ordered Ta₀.₅Nb₀.₅N [Imm2]; MACE-MPA-0 (machine-learned potential); V/N: 10.9 Å^3/atom
Fe3PtPdNi [Amm2], -1.6% uniaxial strain along [100]; DFT (PBE); total magnetic moment per atom: 1.64 μB/atom
tungsten disulfide, two-dimensional (2D) nanosheet; DFT (PBEsol); CBM depth below vacuum: 3.77 eV
PtNiSi [F-43m], at 10 GPa; AM05; calculated energy gap: 0.00 eV [experimental value: PtNiSi (P-62m) at ambient pressure: band gap 0 eV (metallic, no gap)]
SrCu₂O₃ [Cmmm], under an applied pressure of 4.5 GPa; r2SCAN meta-GGA; distance from Sr to its farthest first-shell neighbor: 2.584 angstrom; volume change: -4.508 %
ordered Sn₀.₁₂₅Si₀.₈₇₅C [Cm], under an applied pressure of 6 GPa; HSE06@PBE; calculated energy gap: 2.51 eV
Sr₃Si₂P₄ [C2/c]; DFT (PBEsol); min. optical phonon freq. at Γ (imag. as negative): 67.39 cm^-1
AgNaCl₂ [R3̄m]; PET-OMat-S (machine-learned potential); C44: 7.26 GPa
ordered Hf₀.₅Ti₀.₅O₂ [P4̄m2], under an applied pressure of 12 GPa; DFT (PBEsol); V/N: 9.7 Å^3/atom
InGaPAs [P3m1]; HSE06+D3(BJ); calculated energy gap: 0.66 eV
AlN [Fm-3m]; HSE06 hybrid DFT; calculated energy gap: 5.83 eV [experimental value: AlN (2H, P63mc): band gap 6.2 eV (300 K)]
NiPd [P-6m2]; DFT (PBE); E_f: 0.09 eV per atom
WMoAl10 [P312], +2.25% shear strain between [11-20] and [1-100]; DFT (PBEsol); DOS within ~0.4 eV of EF: 0.185 states/eV per atom; ΔE vs. the undeformed cell: 2.376 meV per atom; shear stress τ: 2.209 GPa
In₃Ga₃As₅Sb [Cm], +2.25% strain along [010], no Poisson relaxation; DFT-LDA; ΔE vs. the undeformed cell: 4.422 meV per atom; uniaxial stress (tension positive): 2.374 GPa
VNbO4 [I-4m2]; DFT (PBEsol); DOS within ~0.2 eV of EF: 0.571 states/eV per atom; largest atomic spin magnetic moment: 1.646 Bohr magnetons; energy relative to the Pc phase: 42.35 meV per atom
GeSi₅ [Pmma], under an applied pressure of 4.5 GPa; GFN1-xTB (tight binding); min. optical phonon freq. at Γ (imag. as negative): 67.55 cm^-1
Ti₄CrAlN₂ [P6̄m2], ε_[0001] = +0.5%, uniaxial; DFT (PBEsol); total magnetic moment per atom: 0.29 μB/atom
Li2HgSn [F-43m]; PET-MAD-S 1.6 (machine-learned potential); incompressibility: 42 GPa
calcium stannate [R3m], under an applied pressure of 16 GPa; HSE06@PBE; calculated Eg^dir: 5.970 eV
ordered W₀.₂₅Mo₀.₇₅S₂ [Pmm2], -2.4% equibiaxial strain in (010); GFN1-xTB (tight binding) (remark: doubtful: it relaxed to a cell whose proportions differ from the given one's by over 8%); CBM effective mass: 1.61 m_0
Ge₃C [C2/m], -2% equibiaxial strain in (010); r2SCAN meta-GGA; lattice constant a: 7.173 angstrom; length of lattice vector b: 7.414 angstrom; unit cell dimension c: 6.015 angstrom; volumetric mass density: 5.853 g/cm³; mean nearest-neighbour distance: 1.916 angstrom; shortest Ge–neighbor distance in the first coordination shell: 2.015 angstrom
Fe4P [Pm-3m]; DFT (PBE) (remark: doubtful); V/N: 14.4 Å^3/atom
Ta2W2Mo [I4mm], +1% biaxial strain in the (001) plane; EAM (force field); V/N: 16.7 Å^3/atom
MnSnO₄ [Cmmm]; PET-OMat-S (machine-learned potential); incompressibility: 174 GPa